1. Pd3Ta (Pmmn): MACE-MPA-0 (machine-learned potential) volume 16 Å³ per atom [measured: Pd3Ta (I4/mmm): volume 15.01 Å³/atom (diffraction)]
2. La2Ni2Au (Cmmm): GGA-PBEsol volume 21 Å³ per atom
3. AlInGa2As4 (Pc), 2 + 2 superlattice: GGA-PBEsol volume 24 Å³ per atom
4. AgCs2F5 (P4/mmm): GGA-PBEsol volume 22 Å³ per atom
5. FeRu2Sc3 (P4/mmm): GGA-PBEsol volume 16 Å³ per atom
6. Cd3MgSe2S2 (R3m), 2 + 2 superlattice: PET-MAD-S 1.6 (machine-learned potential) volume 26 Å³ per atom
7. NbGaSr2O6 (Fm-3m): N12 volume 12 Å³ per atom
8. ZnSiPSb (Cc): MACE-MPA-0 (machine-learned potential) volume 23 Å³ per atom
9. Zn2AuCdY4 (P2/m), periodic 2/2 multilayer: r²SCAN volume 24 Å³ per atom
10. YSiGe (P2/c), periodic 2/2 multilayer: PET-OMat-S (machine-learned potential) volume 21 Å³ per atom
11. IrCd2Sn2 (P4/nbm), 2 + 2 superlattice: r²SCAN volume 24 Å³ per atom
12. TiZrHf4N2 (Cmmm), periodic 1/1 multilayer: r²SCAN volume 17 Å³ per atom
13. YAsTe (Pnma): MS-PBEl volume 25 Å³ per atom
14. PtIrCaSiGe (Pmm2), periodic 1/1 multilayer: r²SCAN volume 18 Å³ per atom
15. Rh2VMn (P4/mmm), periodic 1/1 multilayer: MACE-MPA-0 (machine-learned potential) (remark: not the ground state) volume 14 Å³ per atom
16. joséite-B (Bi4Te2S): rVV10 volume 34 Å³ per atom